We ran PBE+D3(BJ) on ordered WS<sub>1.25</sub>Se<sub>0.75</sub> (Pm) (under biaxial strain of +3% in the (001) plane) and found that its conduction-band effective mass is 0.44 m_e.

When V6CoCu (P-6m2) is calculated with MACE-MPA-0 (machine-learned potential) (remark: without LO-TO splitting), the top zone-centre optical mode is 200 1/cm.

When Ga<sub>3</sub>Al<sub>3</sub>AsP<sub>5</sub> (P1) is calculated with DFT (PBE), the average volume per atom is 21 Å3/atom.

When Cs<sub>2</sub>HfZrBr<sub>6</sub> (P-3m1) is calculated with BLYP, the mean density of states in a window of roughly ±0.2 eV centred on E<sub>F</sub> is 0.558 states/eV per atom.

When Pd<sub>2</sub>AuAg (C2/m) is calculated with DFT (PBEsol), the density of states at the Fermi energy is 0.580 states/eV per atom and the average Fermi velocity is 5.266 10⁵ m/s.

We ran DFT (PBE) on RuCu<sub>3</sub> (Fm-3m) and found that its ρ<sub>calc</sub> is 9.536 g cm⁻³, its average distance from each atom to its closest neighbor is 2.546 Å, its cell parameter a is 5.879 Å and its mean distance d<sub>avg</sub> of the 8 nearest atoms from the Ru site is 2.546 Å.

When CoAg (P-6m2) (-3% biaxial strain in the (11-20) plane) is calculated with DFT (PBEsol), the strain perpendicular to the (11-20) plane is 3.663 %.

We ran HSE06@PBE on Cs<sub>2</sub>FBr (R-3m) and found that its calculated direct gap E<sub>g</sub>,dir is 5.456 eV.

We ran DFT (PBEsol) on ordered Ta<sub>0.5</sub>Nb<sub>0.5</sub>N (P-6m2) and found that its ρ<sub>calc</sub> is 11.77 g cm⁻³ and its average distance from each atom to its closest neighbor is 2.215 Å.

When rock-salt ZrC (Fm-3m) (biaxially strained by +2.4% in the (110) plane, cell otherwise fixed) is calculated with r2SCAN meta-GGA, the mean density of states in a window of roughly ±0.2 eV centred on E<sub>F</sub> is 0.135 states/eV per atom, the E(ε) − E(0) is 25.42 meV/atom and the average in-plane normal stress (+ tensile, − compressive) is 12.39 GPa.

When SnWSe<sub>4</sub> (P2/m) is calculated with r2SCAN meta-GGA, the mean density of states in a window of roughly ±0.2 eV centred on E<sub>F</sub> is 0.330 states/eV per atom.

When Ag<sub>2</sub>O<sub>3</sub> (Fdd2) (+2.4% strain along the [001] axis, no transverse cell relaxation) is calculated with HSE06@PBE, the calculated band-gap energy is 1.7 eV.

When ordered Ge<sub>0.75</sub>Si<sub>0.25</sub> (P6<sub>3</sub>mc) (applied [0001]–[1-100] shear of +4.5%) is calculated with GFN1-xTB (tight binding), the lowest optical phonon frequency at Γ (imaginary shown as negative) is 43.44 1/cm.

When Ga3BAs4 (P-43m) is calculated with PBE0, the calculated band-gap energy is 1.9 eV.

We ran DFT (PBEsol) on BiRuO<sub>3</sub> (R3c) (+1.2% [0001] uniaxial strain) and found that its calculated band-gap energy is 0.0 eV.

When LaScSi<sub>2</sub>O<sub>7</sub> (C2) (biaxially strained by -3% in the (001) plane, cell otherwise fixed) is calculated with PET-MAD-S 1.6 (machine-learned potential), the E(ε) − E(0) is 22.32 meV/atom and the average in-plane normal stress (+ tensile, − compressive) is -9.592 GPa.

When ZnGeN<sub>2</sub> (P-6m2) is calculated with PBE+D3, the average volume per atom is 13 Å3/atom. In the lab, ZnGeN2 (Pna21) shows a volume of 11.40 Å³/atom (diffraction).

We ran PBE+rVV10L on TiMoS<sub>4</sub> (P-6m2) (remark: doubtful) and found that its mean density of states in a window of roughly ±0.2 eV centred on E<sub>F</sub> is 0.210 states/eV per atom.

When Ba<sub>2</sub>FeNbO<sub>6</sub> (I4/mmm) is calculated with DFT (PBE), the total magnetic moment per atom is 0.5 μB/atom.

We ran DFT (PBE) on Li2YInO4 (I-4m2) and found that its conduction-band effective mass is 0.40 m_e.

We ran r2SCAN meta-GGA on GeSi2C3 (P63mc) and found that its Debye characteristic temperature from elastic data is 988.5 K.

We ran DFT (PBE) on SrMn<sub>2</sub>As<sub>2</sub> (P-3m1) (under biaxial strain of -0.8% in the (0001) plane) (remark: doubtful) and found that its mean density of states in a window of roughly ±0.2 eV centred on E<sub>F</sub> is 0.274 states/eV per atom.

We ran LAK on HfZr<sub>2</sub>CN<sub>2</sub> (P3m1) and found that its ΔH<sub>f</sub> is -1.6 eV atom⁻¹.

When ordered Sn<sub>0.5</sub>Si<sub>0.5</sub>O<sub>2</sub> (Cmmm) (under biaxial strain of -1% in the (001) plane) is calculated with SCAN, the conduction-band effective mass is 0.29 m_e.

When Heusler Co<sub>2</sub>MnGa is calculated with DFT (PBE), the average volume per atom is 12 Å3/atom.

We ran optB86b-vdW on YScN2 (P4/mmm) (+0.8% uniaxial strain along [110]) and found that its average volume per atom is 13 Å3/atom.

When SrNbO<sub>3</sub> (Pm-3m) (cell parameters taken from SrFeO<sub>3</sub>) is calculated with DFT (PBEsol), the Hill-averaged shear modulus G<sub>H</sub> is 127.4 GPa, the Young's modulus E in the Hill approximation is 343.8 GPa, the second-order elastic constant C<sub>11</sub> is 768.1 GPa, the second-order elastic constant C<sub>12</sub> is 184.8 GPa, the second-order elastic constant C<sub>44</sub> is 67.62 GPa and the Poisson's ratio (Voigt–Reuss–Hill average) is 0.349.

When LaGa<sub>2</sub> (P6/mmm) (under biaxial strain of -0.75% in the (0001) plane) is calculated with DFT (PBEsol) (remark: without LO-TO splitting), the top zone-centre optical mode is 257 1/cm.

When arsenopyrite (FeAsS) (under biaxial strain of +2% in the (100) plane) is calculated with GW (G0W0@PBE), the calculated band-gap energy is 0.8 eV. Measurements on unstrained FeAsS (P21/c) find a band gap of 0.78 eV.

We ran DFT (PBEsol) on LuTaO4 (Cmc21) (at 10 GPa) and found that its calculated direct gap E<sub>g</sub>,dir is 3.575 eV.

We ran DFT (PBEsol) on Cs<sub>4</sub>SnTeS<sub>3</sub> (Cm) (Cm configuration, 50% heteroatomic pairs) and found that its calculated band-gap energy is 1.8 eV.

We ran r2SCAN meta-GGA on ordered Ge<sub>0.25</sub>Si<sub>0.75</sub> (C2/m) (remark: without LO-TO splitting) and found that its top zone-centre optical mode is 508 1/cm. Experimentally, Ge0.25Si0.75 (diamond-type random alloy, Fd-3m) has a highest zone-centre phonon of 502 cm⁻¹ (film, 300 K, Raman scattering).